First-principles data

PBEsol predicts that hexagonal KNbS2 (#187) has an electron effective mass of 0.84 electron masses. PBEsol gives C15 Co2Nb (uniaxial [111] strain of +3%, laterally clamped) a density of states within about 0.2 eV of the Fermi level of 1.635 states/eV per atom, an energy relative to the unstrained cell of 14.80 meV/atom and a uniaxial stress, positive in tension of 12.14 GPa. HSE06 gives Al5Ga (Cmmm) a calculated band gap of 0.00 eV. PET-OMAD-S (machine-learned potential) predicts that orthorhombic Au3Ba2Si (#25) has a volume of 27.0 Å³ per atom. PBEsol gives tetragonal BCu2InS4 (#82) a calculated band gap of 1.20 eV. rVV10 gives tetragonal RuTaVW (#99) a calculated band gap of 0.00 eV. HSE12s gives InGa5BSb7 (R3m) a calculated band gap of 0.00 eV. PET-OMAD-S (machine-learned potential) gives BaAgAuTe2 (Cmme) a volume of 28.8 Å³ per atom. MACE-MPA-0 (machine-learned potential) gives cubic AgCoGaZn (#216) a lowest optical phonon at the zone centre (negative if imaginary) of 104.7 cm⁻¹. PET-MAD-S 1.6 (machine-learned potential) gives monoclinic Bi2ClInSe2Te2 (#8) a formation energy of -0.52 eV per atom. r²SCAN predicts that tetragonal Br3CsPb (#140) has a volume of 40.7 Å³ per atom. Measurements on Br3CsPb (Pnma) find a volume of 39.66 Å³/atom (293 K, diffraction). PET-OMat-S (machine-learned potential) gives tetragonal AlGaN2 (#115) ((4,4) superlattice) a volume of 11.2 Å³ per atom. WC gives tetragonal Au3CuSc2 (#99) a density of states within about 0.4 eV of the Fermi level of 0.350 states/eV per atom. PBEsol predicts that In3Al3As2Sb4 (P3m1) has a lowest optical phonon at the zone centre (negative if imaginary) of 25.35 cm⁻¹. PBEsol gives tetragonal Al2AsGaP2 (#119) (remark: doubtful) an electron effective mass of 0.33 electron masses. LAK gives orthorhombic AlC4HfTi2 (#47) a volume of 10.9 Å³ per atom.